With TPSS, we obtain for Ca3W2N6 (I4/mmm) a theoretical energy band gap of 0.00 eV. With HSE06, we obtain for Ga4As3Bi (P-43m) (+1.5% shear strain between [001] and [110]) (remark: doubtful: the result may have an error that comes from the set-up or the analysis) an elastic strain energy of 1.135 meV per atom and a shearing stress (τ) of 0.909 GPa. With PBEsol, we obtain for VNb5Sn2 (P-4m2) (+1.6% biaxial strain in the (100) plane) a V/N of 18.0 A^3/atom. With revTPSS, we obtain for AuCuBi2O2S2 (P-4m2) an optical transition energy (median) of 3.841 eV. Calculations on HfTi2C (Cmmm) with PET-OMat-S (machine-learned potential) yield an arithmetic mean of the Voigt and Reuss shear moduli of 52.66 GPa, a Hill-averaged Young's modulus of 138.4 GPa, a Hill-averaged Poisson ratio of 0.315, a longitudinal acoustic velocity (polycrystalline average) of 5.080 km s⁻¹, a S-wave velocity of the polycrystalline material of 2.642 km s⁻¹ and an elastic-constant Debye temperature T_D of 351.1 K. With PET-MAD-S 1.6 (machine-learned potential), we obtain for Cd4GeSiO8 (P2/m) (+1.6% biaxial strain in the (010) plane) a V/N of 11.4 A^3/atom. Calculations on SiGe5N8 (Pm) (+1.8% shear strain between [001] and [010]) with GW (G0W0@r²SCAN) yield a theoretical E_g (direct) of 4.628 eV. Calculations on CuGa2PS2 (I-4m2) with PBEsol (remark: without LO-TO splitting) yield a highest-frequency Γ mode without LO–TO splitting of 374 1/cm. With PBEsol, we obtain for Cu4AgAl5 (P4/mmm) a density of states within about 0.2 eV of the Fermi energy of 0.330 states/eV per atom. With r²SCAN+rVV10, we obtain for W2VSnS8 (Imm2) (-2.25% biaxial strain in the (010) plane, other dimensions held) a density of states within about 0.4 eV of the Fermi energy of 0.203 states/eV per atom, a spin polarization near the Fermi level of 32.56 % and a maximum local spin moment of 1.251 μ_B. Calculations on magnesium germanium diarsenide (P-4m2) with r2SCAN yield a V/N of 24.6 A^3/atom. With r2SCAN, we obtain for caesium nitrite (P3_121) a V/N of 20.0 A^3/atom. Calculations on In2Al4P5Sb (P3m1) with TASK yield an electron effective mass m* of 0.37 m_0. Calculations on Ir5Au (Cmmm) with MGGAC yield a theoretical energy band gap of 0.00 eV. With PBEsol, we obtain for InAl3AsSb3 (Pmm2) a compression modulus of 54 GPa. Calculations on Mg2CdCl6 (C2/m) with TASK yield an electron effective mass m* of 0.95 m_0. Calculations on Sr7Bi3O2 (I4/mmm) with PBEsol (remark: without LO-TO splitting) yield a highest-frequency Γ mode without LO–TO splitting of 280 1/cm. With r2SCAN, we obtain for WGeO4 (Pnna) (+1% biaxial strain in the (001) plane) a V/N of 13.3 A^3/atom. Calculations on TiAl3-type VPt3 with TM yield a density of states within about 0.2 eV of the Fermi energy of 0.888 states/eV per atom, a mean Fermi speed of 3.305 10⁵ m/s, a spin polarization near the Fermi level of 34.11 % and a maximum local spin moment of 0.802 μ_B. Experiment gives VPt3 (phase not stated) an ordered moment of 1 μB (for V, 1.7 K, atomically ordered). With vdW-DF-C09, we obtain for 1T-HfS2 (P-3m1) (-2% uniaxial strain along [0001]) an electron effective mass m* of 0.54 m_0. Calculations on Mg4MnSe4Te (I-4) with HSE06 yield a stiffness matrix element C44 of 23.11 GPa, a maximum local spin moment of 4.573 μ_B, a Hill-averaged Poisson ratio of 0.345, a longitudinal acoustic velocity (polycrystalline average) of 4.362 km s⁻¹, a S-wave velocity of the polycrystalline material of 2.120 km s⁻¹ and an elastic-constant Debye temperature T_D of 234.6 K. Calculations on Sn3Pb3Se5Te (P3m1) with SevenNet-l3i5 (machine-learned potential) yield a V/N of 29.7 A^3/atom. Calculations on Ba2PtFeZn6 (Fm-3m) (at 8 GPa) with LDA yield a density of states within about 0.2 eV of the Fermi energy of 0.493 states/eV per atom. With PET-OMat-S (machine-learned potential), we obtain for Y3Co2Zn (P4/mmm) (remark: without LO-TO splitting) a highest-frequency Γ mode without LO–TO splitting of 182 1/cm. With SevenNet-0 (machine-learned potential), we obtain for ScCu5Au4 (C2/m) a ΔE_f of -0.19 eV/atom. Calculations on Ni10Au2In3Bi (Pmmm) with PBEsol yield a ΔE_f of -0.03 eV/atom. Calculations on wurtzite zinc telluride (P6_3mc) (-1% uniaxial strain along [11-20]) with AM05 yield a V/N of 28.1 A^3/atom. In experiments on unstrained ZnTe (P63mc), the volume is 27.59 Å³/atom (diffraction). With PBEsol, we obtain for ZrCoPtAl (F-43m) (on the lattice of TiCoPtAl) a net magnetic moment μ of 0.18 Bohr magnetons per atom. Calculations on TiVGe2 (Pmm2) (+3% biaxial strain in the (100) plane) with PET-OMAD-S (machine-learned potential) yield a V/N of 15.2 A^3/atom. With MACE-MPA-0 (machine-learned potential), we obtain for Sr2CuN2O8 (C2/m) an arithmetic mean of the Voigt and Reuss shear moduli of 21.21 GPa, a Hill-averaged Young's modulus of 56.64 GPa, a Hill-averaged Poisson ratio of 0.335, a longitudinal acoustic velocity (polycrystalline average) of 4.845 km s⁻¹, a S-wave velocity of the polycrystalline material of 2.412 km s⁻¹ and an elastic-constant Debye temperature T_D of 335.7 K. With HISS, we obtain for C3H3N7S3 (P-1) (at 3 GPa) (remark: doubtful) a hole effective mass (harmonic mean over directions) of 3.094 m_0. Calculations on TlIrCrO6 (P312) with r2SCAN (remark: doubtful) yield a ΔE_f of -1.22 eV/atom.